{"compound": "SnSi3C4", "space_group": "P-43m", "system": "Ga substituting for Sn, 1 in 8", "method": "r2SCAN", "largest atomic spin magnetic moment [μ_B]": 0.053}
{"compound": "trigonal TaVN2", "space_group": "No. 143", "method": "r2SCAN", "lattice parameter along the a axis [Å]": 5.068, "c-axis length [Å]": 5.564}
{"compound": "tetragonal CoNiSi4", "space_group": "No. 123", "system": "point defect Si_Ni (q = 0), 24-atom cell, from the pure elements", "method": "PBE", "E_form [eV]": 2.96}
{"compound": "orthorhombic Ag2PdSn (1 0 0) surface", "space_group": "No. 59", "system": "4.7 Å film", "method": "LDA", "E_vac − EF [eV]": 4.54}
{"compound": "tetragonal LiSrAlIn2P4", "space_group": "No. 111", "method": "PBEsol", "remark": "doubtful: the cell and its end members may not have kept one structure", "enthalpy of mixing ΔH_mix from the P-43m end members LiSrIn3P4 and LiSrAl3P4 [meV atom⁻¹]": -11.53}
{"compound": "Al2MnCu", "space_group": "P4/mmm", "system": "(110) surface, 8.0 Å film", "method": "WC", "density of states N(E) averaged over approximately EF ± 0.2 eV [states/eV per atom]": 0.578, "DOS spin polarization near EF [%]": -13.67, "largest atomic spin magnetic moment [μ_B]": 3.071}
{"compound": "rhombohedral In2AsSb", "space_group": "No. 160", "system": "point defect In_As (q = 0) (site 1 of 2), 32-atom cell, from the pure elements", "method": "PET-OMat-S (machine-learned potential)", "E_form [eV]": 1.53}
{"compound": "Mg3Cu5", "space_group": "Amm2", "method": "PBEsol", "ΔHf [eV/atom]": -0.02}
{"compound": "monoclinic Ga3Se2S", "space_group": "No. 8", "system": "ultrathin sheet, 2 layers", "method": "LDA", "calculated band-gap energy [eV]": 1.54}
{"compound": "rhombohedral Al3Ga2As3Sb2", "space_group": "No. 160", "method": "MACE-MPA-0 (machine-learned potential)", "cell volume per atom [Å^3/atom]": 25.9}
{"compound": "monoclinic MgCdZnO3", "space_group": "No. 11", "method": "SevenNet-l3i5+D3(BJ) (machine-learned potential)", "B0 [GPa]": 149}
{"compound": "rocksalt YAs (0 0 1) surface", "space_group": "No. 225", "system": "17.5 Å film", "method": "r2SCAN", "remark": "doubtful: it includes the strain energy of another functional's geometry", "surface energy γ [J m-2]": 0.74}
{"compound": "wurtzite CdS", "space_group": "P63mc", "method": "LDA", "lattice parameter along the a axis [Å]": 4.088, "c-axis length [Å]": 6.662, "experiment": "a = 4.136, c = 6.713 Å (hexagonal)"}
{"compound": "bcc Fe", "space_group": "Im-3m", "method": "PBEsol", "cell volume per atom [Å^3/atom]": 11.0, "experiment": "volume 11.73 Å³/atom (diffraction)"}
{"compound": "trigonal NiP2O6", "space_group": "No. 162", "method": "r2SCAN", "remark": "not the ground state", "net spin moment [Bohr magnetons per atom]": 0.22}
{"compound": "cubic CdTe", "method": "PBE+D3", "B0 [GPa]": 40, "experiment": "bulk modulus 42.4 GPa"}
{"compound": "9R Li (11-20) surface", "system": "6.1 Å film", "method": "vdW-DF-cx", "density of states N(E) averaged over approximately EF ± 0.4 eV [states/eV per atom]": 0.550}
{"compound": "Ga3Al4P2As5", "space_group": "Cm", "method": "PBEsol", "static dielectric constant κ": 12.6}
{"compound": "cubic Cd4TeSe3", "space_group": "No. 215", "method": "PET-MAD-S 1.6 (machine-learned potential)", "cell volume per atom [Å^3/atom]": 30.4}
{"compound": "trigonal HgZnSe2 (11-20) surface", "space_group": "No. 156", "system": "6.2 Å film", "method": "PBEsol", "valence band maximum below the vacuum level [eV]": 5.71}
{"compound": "trigonal Mg2SnZn3S3Se3", "space_group": "No. 157", "system": "point defect Sb_Se, 1 in 9", "method": "r2SCAN", "remark": "doubtful: it includes the strain energy of another functional's geometry", "ΔE_sub [eV]": 2.15}
{"compound": "orthorhombic HfW2TiO8 (0 1 0) surface", "space_group": "No. 65", "system": "6.9 Å film", "method": "PBEsol", "density of states N(E) averaged over approximately EF ± 0.2 eV [states/eV per atom]": 0.568}
{"compound": "trigonal In2GaP3", "space_group": "No. 156", "system": "point defect Ge_In (site 2 of 2), 1 in 8", "method": "r2SCAN", "remark": "doubtful", "ΔE_sub [eV]": 1.42}
{"compound": "orthorhombic HfSiO4 (0 1 0) surface", "space_group": "No. 65", "system": "9.8 Å film", "method": "PBE0@PBE", "EA [eV]": 4.81}